DFT results

| compound | space group | functional | computed smallest direct gap [eV] | measured |
|---|---|---|---|---|
| cubic SiO2 (silica) | No. 227 | HSE06@PBE | 7.181 | SiO2 (P42/mnm): optical gap = 8.75 eV (single crystal, 290 K, optical absorption threshold) |